Simulation summary

orthorhombic ordered Sc0.625Al0.375N (Immm)
functional: hybrid DFT (HSE06)
average volume per atom: 10.3 Å^3/atom

tetragonal Al3TiRh4 (P4/mmm)
functional: PET-OMat-S (machine-learned potential)
remark: without LO-TO splitting
maximum zone-center phonon frequency (no LO-TO splitting): 369 cm-1

orthorhombic Ba2SnOS3 (Immm)
functional: DFT (PBEsol)
average volume per atom: 23.7 Å^3/atom

orthorhombic SnCd2Te3 (Pmn21)
functional: DFT (PBEsol)
lowest zone-centre optic mode frequency (negative when imaginary): 10.61 cm-1

cubic Ti2MoIr (Fm-3m)
functional: DFT (PBEsol)
average volume per atom: 14.7 Å^3/atom

orthorhombic ordered Cs0.5Rb0.5Br0.75I0.25 (Cmmm)
functional: GW (G0W0 from HSE06)
calculated VBM–CBM gap: 6.46 eV

hexagonal ZrNbGaC (P-6m2)
functional: hybrid DFT (HSE06)
calculated VBM–CBM gap: 0.00 eV

orthorhombic BaPdSe (Cmcm)
functional: DFT (PBEsol)
average volume per atom: 24.6 Å^3/atom

MoP2 (Cmc21), -2% biaxial strain in the (100) plane
functional: vdW-DF3-opt1
average volume per atom: 14.3 Å^3/atom

orthorhombic FeGa2 (Fddd)
functional: DFT (r2SCAN)
average volume per atom: 12.8 Å^3/atom

monoclinic ordered CuBr1.5Cl0.5 (Pm), cell parameters taken from Ag2Br3Cl
functional: rVV10
total magnetic moment per atom: 0.17 Bohr magnetons per atom

trigonal ordered In0.25Al0.75Bi (P3m1)
functional: DFT (PBEsol)
average volume per atom: 33.4 Å^3/atom

orthorhombic Ti6Mn3TlCd2 (Cmmm)
functional: PET-OMat-S (machine-learned potential)
formation enthalpy: -0.17 eV atom⁻¹

Ge4SF6 (R3)
functional: N12-SX
calculated VBM–CBM gap: 4.22 eV

monoclinic InPS2Se2 (C2)
functional: DFT (PBEsol)
aggregate shear-wave velocity V_S: 1.698 km s⁻¹
Debye temperature from elastic constants: 190.7 K

tetragonal IrAu2 (I4/mmm)
functional: DFT (PBEsol)
density of states within about 0.2 eV of the Fermi energy: 1.083 states/eV per atom
⟨v_F⟩: 3.349 10⁵ m/s
spin polarisation near the Fermi level: -3.90 %
largest atomic spin magnetic moment: 0.203 Bohr magnetons
orientationally averaged unscreened plasma frequency: 5.575 eV
ab-plane unscreened plasma frequency: 6.224 eV

cubic Pb2MnTeO6 (Fm-3m), cell parameters taken from Ba2MnTeO6
functional: hybrid DFT (HSE06)
mean NN distance: 2.150 Å
⟨d⟩ from the Pb site to its 12 NNs: 2.909 Å

orthorhombic ordered Cs0.5Rb0.5I0.5Br0.5 (Imm2)
functional: vdW-DF-cx
conduction-band effective mass: 0.36 mₑ

hexagonal Zr5In (P-62m)
functional: DFT (r2SCAN)
bulk resistivity × MFP, c direction: 19.13 10⁻¹⁶ Ω m²

MgCd2STe2 (C2)
functional: WC
remark: doubtful: it includes the strain energy of another functional's geometry
formation enthalpy: -0.51 eV atom⁻¹

cubic Li2O (Fm-3m)
functional: hybrid DFT (HSE06)
remark: without LO-TO splitting
maximum zone-center phonon frequency (no LO-TO splitting): 542 cm-1
expt.: highest zone-centre phonon 520 cm⁻¹ (antifluorite, powder, Raman spectroscopy)

hexagonal Be5Sc (P6/mmm)
functional: DFT (PBEsol)
C33: 276.1 GPa
C44: 134.9 GPa
Poisson's ratio (Hill): 0.139
polycrystalline longitudinal sound velocity: 10.19 km s⁻¹
aggregate shear-wave velocity V_S: 6.597 km s⁻¹
Debye temperature from elastic constants: 992.0 K

tetragonal Cs4TlBr5 (I4), +1% (001) biaxial strain
functional: hybrid DFT (HSE06)
calculated VBM–CBM gap: 4.87 eV

tetragonal Sc3Ni2Zn (P4/mmm)
functional: rMS-RPBEl
average volume per atom: 16.9 Å^3/atom

LaCuSi (P63/mmc), -4.5% uniaxial strain along [11-20]
functional: TM
calculated VBM–CBM gap: 0.00 eV

tetragonal Li2BeSiSe4 (I-4)
functional: r2SCAN+D3(BJ)
conduction-band effective mass: 0.41 mₑ

tetragonal BaRu2Sn2 (I4/mmm)
functional: DFT (r2SCAN)
remark: without LO-TO splitting
maximum zone-center phonon frequency (no LO-TO splitting): 238 cm-1

cubic Ag3Sn (Pm-3m)
functional: DFT (LDA)
calculated VBM–CBM gap: 0.00 eV
expt.: Ag3Sn (Pmmn): band gap 0 eV (a metal, no gap)

cubic GaN, -3% (110) biaxial strain
functional: hybrid DFT (HSE06)
calculated smallest direct gap: 3.126 eV
expt.: unstrained GaN (zincblende, F-43m): band gap 3.3 eV (0 K, direct)

rhombohedral B2Al5As4Sb3 (R3m)
functional: DFT (r2SCAN)
formation enthalpy: -0.11 eV atom⁻¹

tetragonal RbMgAgTe2 (I-4m2)
functional: DFT (PBEsol)
formation enthalpy: -0.75 eV atom⁻¹

tetragonal FeCo3Sn8 (P422)
functional: PET-OMat-S (machine-learned potential)
aggregate shear-wave velocity V_S: 2.372 km s⁻¹
Debye temperature from elastic constants: 295.2 K